Calculations on Li2MgBi [P4/mmm, tetragonal] with PBE yield a stiffness matrix element C13 of 13.27 GPa, a stiffness matrix element C33 of 51.95 GPa, a stiffness matrix element C44 of 21.72 GPa, a Poisson's ratio (Voigt–Reuss–Hill average) of 0.189, a longitudinal wave velocity of the polycrystalline aggregate of 3.617 km/s and a transverse acoustic velocity v_T in polycrystalline form of 2.241 km/s.

Calculations on Cs2CrVF10 [Pmc2_1, orthorhombic] with r2SCAN yield a net magnetic moment μ of 0.00 Bohr magnetons per atom.

Calculations on barium manganate(V) (Ba3Mn2O8) [R-3m, rhombohedral] with SevenNet-l3i5 (machine-learned potential) yield a mean atomic volume of 16.3 Å³ per atom. As measured, it has a volume of 15.53 Å³/atom (295 K, diffraction).

Calculations on cadmium telluride (CdTe) [P6_3mc, hexagonal] with PBEsol yield a hole effective mass m_h* harmonically averaged over directions of 0.143 m0. In experiments on CdTe (zincblende, F-43m), the hole mass is 0.75 m_e.

With PET-OMAD-S (machine-learned potential), we obtain for HfZr3C3N [R3m, rhombohedral] (+0.8% biaxial strain in the (0001) plane) a mean atomic volume of 12.5 Å³ per atom.

Calculations on trigonal potassium hexafluorogermanate (-0.75% uniaxial strain along [0001]) with PBEsol yield a calculated direct band gap of 6.050 eV.

Calculations on high-temperature hexagonal cesium copper trichloride with LDA (remark: doubtful: the smearing may have much effect on the result) yield a density of states N(E) averaged over approximately E_F ± 0.2 eV of 0.897 states/eV per atom, a spin polarization P close to the Fermi level of -85.29 % and a max. atomic spin moment m_s of 0.488 Bohr magnetons. When CsCuCl3 (P6122) is measured, the ordered moment is 0.58 μB (for Cu, at 4.2 K, by neutron diffraction, on a single crystal).

Calculations on cesium antimonide (Cs3Sb) [Fm-3m, cubic] (at 2 GPa) with rSCAN yield a mean atomic volume of 43.3 Å³ per atom.

Calculations on Co4B3 [C2/c, monoclinic] (+3% uniaxial strain along [010]) with PBEsol yield a mean atomic volume of 8.1 Å³ per atom.

With PBE, we obtain for SnCdTeSe [C2] a calculated E_g of 0.00 eV.

Calculations on Sn8Ge7C [F-43m, cubic] with GFN1-xTB (tight binding) (remark: without LO-TO splitting) yield a highest-frequency Γ mode without LO–TO splitting of 449 cm-1.

With PBE, we obtain for Ge3Si3N8 [R-3m, rhombohedral] (+0.5% biaxial strain in the (0001) plane) a CBM effective mass of 0.35 m0.

With PBEsol, we obtain for Hf3Zr2C5 [R-3m, rhombohedral] (+1.8% shear strain between [0001] and [1-100]) a density of states N(E) averaged over approximately E_F ± 0.2 eV of 0.146 states/eV per atom, an elastic strain energy of 2.437 meV atom⁻¹ and a τ of 3.530 GPa.

Calculations on AlGa3As2Sb2 [P1, triclinic] (P1 order with 46% unlike pairs) with r2SCAN (remark: doubtful: it includes the strain energy of another functional's geometry) yield a total-energy difference E − E(ordered Cm) of -10.90 meV atom⁻¹.

Calculations on GePb3C3Sn [Pm] (-1% biaxial strain in the (100) plane) with PBE yield a mean atomic volume of 21.8 Å³ per atom.

Calculations on CoNiCu [C2, monoclinic] with PBEsol yield a ΔE_f of 0.09 eV atom⁻¹.

Calculations on SiGe [R-3m, rhombohedral] with PBE (remark: without LO-TO splitting) yield a highest-frequency Γ mode without LO–TO splitting of 457 cm-1. In experiments on Si0.5Ge0.5 (diamond-type random alloy, Fd-3m), the highest zone-centre phonon is 490 cm⁻¹ (film, 300 K, Raman scattering).

Calculations on LiIn [Fd-3m] with SevenNet-l3i5 (machine-learned potential) yield a lowest zone-centre optic mode frequency (negative when imaginary) of 101.4 cm-1.

With PBEsol, we obtain for alpha-Ga2O3 [R-3c] a calculated E_g of 2.71 eV. In the lab, Ga2O3 (R-3c) shows a band gap of 5.1 eV (α, corundum).

Calculations on CrIr3 [Pm-3m, cubic] with LDA yield a density of states N(E) averaged over approximately E_F ± 0.2 eV of 0.710 states/eV per atom, an average electron speed at the Fermi level of 5.564 10⁵ m/s, a spin polarization P close to the Fermi level of 37.39 % and a max. atomic spin moment m_s of 1.460 Bohr magnetons.

With PET-OMAD-S (machine-learned potential), we obtain for Ti2NbCN2 [Amm2, orthorhombic] (+1% biaxial strain in the (100) plane) an elastic strain energy of 3.799 meV atom⁻¹ and an average in-plane stress (σ_xx + σ_yy)/2 (tensile > 0) of 5.941 GPa.

Calculations on cubic perovskite cesium zinc trifluoride with GW (G0W0@PBE) yield a calculated direct band gap of 7.458 eV.

With PBEsol, we obtain for Au2PCl [R3m] a density of states N(E) averaged over approximately E_F ± 0.2 eV of 0.301 states/eV per atom and an average electron speed at the Fermi level of 5.591 10⁵ m/s.

With PBE0, we obtain for Si2GeSn [Pmm2, orthorhombic] (+2% uniaxial strain along [001]) a calculated E_g of 1.21 eV.

Calculations on Hf3Ta3C4 [P-3m1, trigonal] (at 5 GPa) with PBE yield a density of states N(E) averaged over approximately E_F ± 0.2 eV of 0.437 states/eV per atom.

Calculations on Au2Pb [Fd-3m, cubic] with LDA yield an incompressibility of 129 GPa.

With MACE-MPA-0 (machine-learned potential), we obtain for SnSi2 [I-4m2, tetragonal] a lowest zone-centre optic mode frequency (negative when imaginary) of 73.98 cm-1.

With MACE-MPA-0+D3(BJ) (machine-learned potential), we obtain for Li2NiH4 [I4/mmm, tetragonal] (on the lattice of Li2PdH4) a stiffness matrix element C44 of 5.85 GPa and a Poisson's ratio (Voigt–Reuss–Hill average) of 0.263.

With LDA, we obtain for HfZrSnS6 [P3m1, trigonal] (-2% biaxial strain in the (0001) plane) a calculated direct band gap of 1.251 eV.

Calculations on CoRuCu [P3m1, trigonal] with PBEsol yield a mean atomic volume of 11.9 Å³ per atom.

Calculations on In3AlP2As2 [R3m, rhombohedral] (+1.5% uniaxial strain along [1-100]) with PBE yield a mean atomic volume of 26.6 Å³ per atom.

Calculations on NbMnFe4 [P-6m2, hexagonal] with PBE yield a density of states N(E) averaged over approximately E_F ± 0.4 eV of 1.043 states/eV per atom, a spin polarization P close to the Fermi level of 2.48 % and a max. atomic spin moment m_s of 3.247 Bohr magnetons.